NiCoPt2 (Cmmm), +1% biaxial strain in the (010) plane
functional: DFT-PBEsol
V/N: 13.0 Å3/atom

CuMg₅O₆ (P2/m, monoclinic)
functional: MACE-MPA-0 (machine-learned potential)
V/N: 9.7 Å3/atom

ordered Ge₀.₁₂₅Si₀.₈₇₅ (P4̄m2, tetragonal)
functional: DFT-PBEsol
bulk elastic modulus: 91 GPa

InAl4Sb5 (R3m), at 2 GPa
functional: DFT-PBEsol
reciprocal of the direction-averaged inverse hole effective mass: 0.180 mₑ

PbSiGe₂ (P1, triclinic), P1-type order, 58% pairs of dissimilar atoms
functional: PET-OMat-S (machine-learned potential)
isotropic shear modulus μ (Hill approximation): 26.43 GPa
VRH Young's modulus: 67.10 GPa
largest normal-mode wavenumber at the simulation cell's Brillouin-zone center: 357.4 cm-1
ΔE relative to the Cm configuration: 18.02 meV atom⁻¹
isotropic Poisson ratio (VRH): 0.269
longitudinal sound velocity v_l (polycrystalline): 3.791 km/s

Al₂In₄P₃Sb₂As (Cm, monoclinic)
functional: PET-OMAD-S (machine-learned potential)
θ_D from elastic constants: 258.7 K

SnTiBa₂O₆ (Fm3̄m, cubic), +0.8% isotropic strain within the (001) plane
functional: DFT-PBEsol
V/N: 13.4 Å3/atom

face-centered cubic iridium
functional: DFT-PBEsol
density of states within about 0.2 eV of the Fermi energy: 0.911 states/eV per atom
average v_F: 7.894 10⁵ m/s
isotropic shear modulus μ (Hill approximation): 241.7 GPa
VRH Young's modulus: 601.0 GPa
elastic stiffness coefficient c11: 647.5 GPa
elastic stiffness coefficient c12: 261.4 GPa
experimental value: shear modulus 214 GPa, Young's modulus 528 GPa (fcc), C11 580 GPa (single crystal, 300 K), C12 242 GPa (single crystal, 300 K)

copper indium diselenide (R3m, rhombohedral), uniaxial [112̄0] strain of -2%
functional: DFT-PBEsol
lattice constant a: 4.087 Å
cell length c: 20.06 Å
ρ: 5.863 g/cm³
mean nearest-neighbor separation: 2.443 Å
smallest first-neighbour distance of copper: 2.375 Å
longest Cu–neighbour distance in the first coordination sphere: 2.483 Å
experimental value: unstrained CuInSe2 (chalcopyrite, I-42d): density 5.74 g/cm³

ordered Ge₀.₂₅Si₀.₇₅O₂ (C2/m, monoclinic), +2% isotropic strain within the (100) plane
functional: DFT-PBEsol
lattice constant a: 8.333 Å
b: 5.583 Å
cell length c: 4.341 Å
ρ: 4.685 g/cm³
mean nearest-neighbor separation: 1.800 Å
smallest first-neighbour distance of oxygen: 1.782 Å

cubic NbBaO₃, [110] axis strained by +1.5%, remaining dimensions unchanged
functional: CHGNet 0.3.0 (machine-learned potential)
elastic strain energy: 2.082 meV atom⁻¹
longitudinal stress in uniaxial tension (+) or compression (−): 2.966 GPa

ScB₃N₄ (C2/m, monoclinic)
functional: r2SCAN+D3(BJ)
V/N: 10.0 Å3/atom

Ge5C (I-4m2)
functional: DFT-PBE
remark: doubtful
density of states within about 0.2 eV of the Fermi energy: 0.121 states/eV per atom

ScAl5N6 (P3m1)
functional: DFT-PBEsol
ΔE_f: -1.51 eV per atom

PbGeO₄ (Cmmm, orthorhombic)
functional: MACE-MPA-0 (machine-learned potential)
remark: without LO-TO splitting
highest optical phonon frequency at Γ: 650 cm-1

cubic barium tin oxide, uniaxial [111] strain of +0.5%
functional: rigid-ion Morse (force field)
lowest zone-centre optic mode frequency (negative when imaginary): 137.9 cm-1

Ni₂BaAs₂ (C2/m, monoclinic)
functional: DFT-PBE
density of states within about 0.2 eV of the Fermi energy: 0.701 states/eV per atom

Sc2Ga2AlN5 (R3m)
functional: r2SCAN+rVV10
remark: doubtful: it includes the strain energy of another functional's geometry
ΔE_f: -1.29 eV per atom

ZnNiLa₂S₆ (R3̄, rhombohedral)
functional: PET-OMAD-S (machine-learned potential)
elastic stiffness coefficient c44: 16.45 GPa
isotropic Poisson ratio (VRH): 0.373
longitudinal sound velocity v_l (polycrystalline): 4.490 km/s
polycrystalline transverse sound velocity: 2.023 km/s
θ_D from elastic constants: 253.9 K

ordered Hf₀.₅Zr₀.₅N (P6̄m2, hexagonal), uniaxial [11̄00] strain of -0.8%
functional: PET-OMat-S (machine-learned potential)
elastic strain energy: 0.986 meV atom⁻¹
longitudinal stress in uniaxial tension (+) or compression (−): -3.253 GPa

MgCd4O5 (R3m)
functional: DFT-PBE
ρ: 5.730 g/cm³
mean nearest-neighbor separation: 2.154 Å
lattice constant a: 3.547 Å
cell length c: 44.21 Å
average distance from the Cd site to its 4 nearest neighbors: 2.215 Å

AuPd (R3̄m, rhombohedral)
functional: DFT-PBEsol
average v_F: 5.026 10⁵ m/s

ordered Sn₀.₅GeSi₁.₅N₄ (Pm, monoclinic), under 5 GPa
functional: DFT-PBEsol
electron effective mass: 0.38 mₑ

SnCa (Cmcm, orthorhombic), uniaxial [001] strain of -1%
functional: WC
density of states within about 0.2 eV of the Fermi energy: 0.471 states/eV per atom
elastic strain energy: 0.534 meV atom⁻¹
longitudinal stress in uniaxial tension (+) or compression (−): -0.716 GPa

1T-TiTe2 (P-3m1), -2.4% biaxial strain in the (0001) plane
functional: r2SCAN+D3(BJ)
out-of-plane strain normal to (0001): 2.285 %

ordered In₀.₂₅Ga₀.₇₅As (P3m1, trigonal)
functional: DFT-HSE06
theoretical band-gap energy: 0.50 eV
experimental value: In0.25Ga0.75As (alloy, F-43m): band gap 1.18 eV (film, strained on GaAs, optical measurement)

ScB₅P₆ (Amm2, orthorhombic)
functional: PBE+D3(BJ)
density of states within about 0.4 eV of the Fermi energy: 0.234 states/eV per atom

NbTi₃N₄ (P4/mmm, tetragonal)
functional: DFT-PBE
lattice constant a: 3.041 Å
cell length c: 8.593 Å
ρ: 6.114 g/cm³
mean nearest-neighbor separation: 2.116 Å
smallest first-neighbour distance of nitrogen: 2.105 Å
longest N–neighbour distance in the first coordination sphere: 2.192 Å

Ta₂SrBa₃O₉ (P3̄m1, trigonal), +1% isotropic strain within the (112̄0) plane
functional: SevenNet-l3i5 (machine-learned potential)
V/N: 16.3 Å3/atom
experimental value: unstrained Ta2SrBa3O9 (P63/mmc): volume 16.34 Å³/atom (diffraction)

Sn₂PtY (P4/mmm, tetragonal)
functional: WC
density of states within about 0.2 eV of the Fermi energy: 0.498 states/eV per atom

HfSn3O8 (Cmmm)
functional: DFT-PBEsol
theoretical E_g^dir: 1.563 eV

YGaN2 (P3m1)
functional: DFT (LDA)
electron effective mass: 0.14 mₑ